{"formula": "CdSiP2", "sg": "#122", "xc": "OFR2", "shear modulus (isotropic average) [GPa]": 40.4, "isotropic Young's modulus [GPa]": 104, "polycrystalline Poisson's ratio ν": 0.289, "c11 [GPa]": 124, "c12 [GPa]": 60.1, "c13 [GPa]": 66.5}
{"formula": "akimotoite (MgSiO3)", "experimental value": "shear modulus = 132 GPa (single crystal, Brillouin spectroscopy at room conditions), Poisson's ratio = 0.24 (akimotoite), C11 = 472 GPa (ilmenite, single crystal), C12 = 168 GPa (ilmenite, single crystal), C13 = 78 GPa (single crystal, Brillouin spectroscopy at room conditions); MgSiO3 (phase not stated): Young's modulus = 90 GPa (ceramic)", "xc": "PBEsol", "shear modulus (isotropic average) [GPa]": 124, "isotropic Young's modulus [GPa]": 308, "polycrystalline Poisson's ratio ν": 0.242, "c11 [GPa]": 434, "c12 [GPa]": 146, "c13 [GPa]": 77.8}
{"formula": "YAl2", "sg": "Fd-3m", "experimental value": "C11 = 171 GPa", "xc": "HSE06", "shear modulus (isotropic average) [GPa]": 67.1, "isotropic Young's modulus [GPa]": 159, "polycrystalline Poisson's ratio ν": 0.186, "c11 [GPa]": 187, "c12 [GPa]": 33.1, "c13 [GPa]": 33.1}
{"formula": "AlSb", "sg": "#216", "experimental value": "shear modulus = 31.1 GPa (zincblende, isotropic polycrystal average), Young's modulus = 83 GPa (polycrystal, 298 K), Poisson's ratio = 0.26 (polycrystal, 298 K), C11 = 88.34 GPa (zinc blende, 296 K, ultrasound), C12 = 44.2 GPa (single crystal, 298 K, adiabatic)", "xc": "r²SCAN+D4", "shear modulus (isotropic average) [GPa]": 32.7, "isotropic Young's modulus [GPa]": 82.5, "polycrystalline Poisson's ratio ν": 0.259, "c11 [GPa]": 87.5, "c12 [GPa]": 41.9, "c13 [GPa]": 41.9}
{"formula": "rock-salt PbSe", "experimental value": "shear modulus = 25.3 GPa (300 K, from measured sound speeds, ultrasonic pulse-echo), Young's modulus = 65.2 GPa (rock salt, ultrasonic sound velocity), Poisson's ratio = 0.291 (isotropic average of measured elastic constants), C11 = 124 GPa (cubic), C12 = 19.3 GPa (300 K)", "xc": "BLYP", "shear modulus (isotropic average) [GPa]": 24.8, "isotropic Young's modulus [GPa]": 61.7, "polycrystalline Poisson's ratio ν": 0.244, "c11 [GPa]": 93.9, "c12 [GPa]": 13.3, "c13 [GPa]": 13.3}
{"formula": "Mn2BaP2", "sg": "#139", "xc": "SCAN", "shear modulus (isotropic average) [GPa]": 37.3, "isotropic Young's modulus [GPa]": 91.6, "polycrystalline Poisson's ratio ν": 0.228, "c11 [GPa]": 130, "c12 [GPa]": 13.8, "c13 [GPa]": 31.9}
{"formula": "dimorphite (As4S3)", "sg": "#62", "xc": "rVV10", "shear modulus (isotropic average) [GPa]": 6.12, "isotropic Young's modulus [GPa]": 16.1, "polycrystalline Poisson's ratio ν": 0.315, "c11 [GPa]": 23.0, "c12 [GPa]": 11.4, "c13 [GPa]": 11.6}
{"formula": "bcc Fe", "sg": "Im-3m", "experimental value": "shear modulus = 83 GPa (bcc), Young's modulus = 211.4 GPa (293 K, soft), Poisson's ratio = 0.28 (α, bcc), C11 = 237 GPa (α, bcc, single crystal, 298 K), C12 = 141 GPa (α, single crystal)", "xc": "r²SCAN+D4", "shear modulus (isotropic average) [GPa]": 67.9, "isotropic Young's modulus [GPa]": 181, "polycrystalline Poisson's ratio ν": 0.333, "c11 [GPa]": 230, "c12 [GPa]": 156, "c13 [GPa]": 156}
{"formula": "dolomite CaMgC2O6", "experimental value": "shear modulus = 45.7 GPa (295 K, Voigt-Reuss-Hill average of measured elastic constants), Young's modulus = 116.6 GPa (dolomite), Poisson's ratio = 0.292 (trigonal, 298 K, Hill average from measured single-crystal stiffnesses, ultrasonic pulse), C11 = 204.1 GPa (Brillouin scattering), C12 = 71 GPa (dolomite, 298 K), C13 = 57.4 GPa (dolomite, 298 K)", "xc": "HSE06", "shear modulus (isotropic average) [GPa]": 47.1, "isotropic Young's modulus [GPa]": 121, "polycrystalline Poisson's ratio ν": 0.287, "c11 [GPa]": 205, "c12 [GPa]": 68.4, "c13 [GPa]": 57.5}
{"formula": "chalcopyrite SnZnAs2", "sg": "#122", "experimental value": "Young's modulus = 97.7 GPa", "xc": "LDA", "shear modulus (isotropic average) [GPa]": 34.6, "isotropic Young's modulus [GPa]": 88.3, "polycrystalline Poisson's ratio ν": 0.276, "c11 [GPa]": 95.4, "c12 [GPa]": 51.1, "c13 [GPa]": 50.4}
{"formula": "BiAgCs2Br6", "sg": "#225", "experimental value": "Young's modulus = 22.6 GPa, C11 = 44.52 GPa (single crystal, inelastic X-ray scattering), C12 = 17.63 GPa (single crystal, inelastic X-ray scattering)", "xc": "MS2", "shear modulus (isotropic average) [GPa]": 9.10, "isotropic Young's modulus [GPa]": 24.3, "polycrystalline Poisson's ratio ν": 0.334, "c11 [GPa]": 40.0, "c12 [GPa]": 16.6, "c13 [GPa]": 16.6}
{"formula": "ulexite (NaCaB5O6(OH)6·5H2O)", "xc": "RPBE", "shear modulus (isotropic average) [GPa]": 12.0, "isotropic Young's modulus [GPa]": 29.4, "polycrystalline Poisson's ratio ν": 0.224, "c11 [GPa]": 41.9, "c12 [GPa]": 5.4, "c13 [GPa]": 3.3}